Formula  Space group  System  Theory  Remark  Result  observed
Ag4PtSe3  P-1  -  r²SCAN+rVV10  -  crystal density 8.75 g/cm3; decomposition energy (negative if stable) 59 meV/atom; E_coh per atom 3.52 eV atom⁻¹; total DOS at the Fermi energy 0.10 per eV per atom  -
IrBaTe₃  C2/c, monoclinic  -  r²SCAN  -  V/N 32.9 Å^3/atom  -
ScPtZn2  Fm-3m  (111) surface  r²SCAN  -  WF 3.21 eV  -
RuFe(011̄2) slab  R3̄m, rhombohedral  -  r²SCAN  -  WF 4.92 eV  -
SnAlMn₄Ge  P4/nmm, tetragonal  -  r²SCAN  -  V/N 15.7 Å^3/atom  -
W₂LaN₃  Cmmm, orthorhombic  -  r²SCAN  -  enthalpy of formation -0.71 eV atom⁻¹  -
WMnNdNaO₆  P2₁, monoclinic  -  r²SCAN  4f levels left out  calculated Eg 1.86 eV  -
Cr₈NiCd₃S₁₆  Cc, monoclinic  -  r²SCAN  -  crystal density 4.19 g/cm3; decomposition energy (negative if stable) 18 meV/atom; E_coh per atom 3.93 eV atom⁻¹  -
Bi₂O₃  P3, trigonal  non-spin-polarized  r²SCAN  -  V/N 20.2 Å^3/atom  Bi2O3 (P-421c): volume = 16.91 Å³/atom (diffraction)
Mn13Pd7Cu  Imm2  -  r²SCAN  -  enthalpy of formation -0.33 eV atom⁻¹  -
MnFe3Si4  R3  double counting: fixed, bands: pbesol, kelvin: 600  PBEsol+DMFT at 600 K with a fixed double counting, paramagnetic  -  Eg (DMFT, paramagnetic) 0.0 eV; mass renormalisation factor within DMFT 1.67; electronic specific heat coefficient γ per formula unit from dynamical mean-field theory 32.2 mJ/(mol K²); maximum persistent local magnetic moment along one axis in the paramagnetic state (DMFT) 0.78 Bohr magnetons; maximum DMFT instantaneous local moment √⟨m_z²⟩ 1.99 Bohr magnetons  -
rock salt CdTe(311) slab  Fm3̄m, cubic  -  r²SCAN+rVV10  perhaps lowered by a distortion  specific surface energy 0.40 J m-2  -
CoNiMgCuSe₄  I4̄, tetragonal  -  r²SCAN+rVV10  -  net spin moment 0.00 μ_B/atom  -
Pd₂FeGe₃  Pnma, orthorhombic  double counting: fixed, bands: r2scan, kelvin: 600  r²SCAN+DMFT at 600 K with a fixed double counting, paramagnetic  -  Eg (DMFT, paramagnetic) 0.0 eV; maximum persistent local magnetic moment along one axis in the paramagnetic state (DMFT) 0.87 Bohr magnetons; maximum DMFT instantaneous local moment √⟨m_z²⟩ 1.86 Bohr magnetons  -
SrYPd2Bi3  P-4m2  -  r²SCAN  -  enthalpy of formation -0.69 eV atom⁻¹  -
V2WO7  P21  -  r²SCAN+U+rVV10  the magnetic order is undecided  net spin moment 0.05 μ_B/atom  -
CuGa2O4  I41/amd  -  r²SCAN+U  -  net spin moment 0.00 μ_B/atom  -
La₂SbO₅  P1̄, triclinic  -  r²SCAN+rVV10  -  calculated minimum direct band gap 3.31 eV  -
Ti₆ThN₂  P2₁2₁2, orthorhombic  -  r²SCAN  -  V/N 15.8 Å^3/atom  -
NbIn₂Zn₂N₅  P2₁, monoclinic  -  r²SCAN  -  calculated minimum direct band gap 2.04 eV  -
KSrNbVO6  I4122  -  r²SCAN  the magnetic order is undecided  largest site-resolved magnetic moment 0.99 Bohr magnetons; μ0M 0.10 T; abs((N_↑ − N_↓)/(N_↑ + N_↓)) at EF 100 %; ferromagnetic stabilization energy relative to the lowest competing magnetic order 4 meV per magnetic atom  -
Hg₂Ag₃LiGe₂Te₈  P4̄, tetragonal  -  r²SCAN+rVV10  -  enthalpy of formation -0.18 eV atom⁻¹  -
LaCo2As3  Pbcm  -  r²SCAN+rVV10  the magnetic order is undecided  largest site-resolved magnetic moment 0.96 Bohr magnetons; μ0M 0.13 T; abs((N_↑ − N_↓)/(N_↑ + N_↓)) at EF 3 %; ferromagnetic stabilization energy relative to the lowest competing magnetic order 1 meV per magnetic atom  -
GaPt₂B₂  Cmmm, orthorhombic  -  r²SCAN  -  V/N 12.7 Å^3/atom  -